Simulation summary

With PET-OMat-S (machine-learned potential), we obtain for Ir3Fe (P63/mmc) (remark: not the ground state) a volume of 14 A^3/atom. Calculations on Cs₂FeBrF₆ (I4/mmm) (-1.2% uniaxial deformation along [110]) with MACE-MPA-0 (machine-learned potential) yield a volume of 21 A^3/atom. Experimentally, unstrained ZrH (P42/mmc) has a volume of 13.01 Å³/atom (diffraction). Calculations on γ-ZrH (P4₂/mmc) (+1.6% (001) biaxial strain) with DFT (LDA) yield a volume of 13 A^3/atom. With PET-OMat-S (machine-learned potential), we obtain for ZnFeIr₂ (Fm3̄m) a volume of 14 A^3/atom.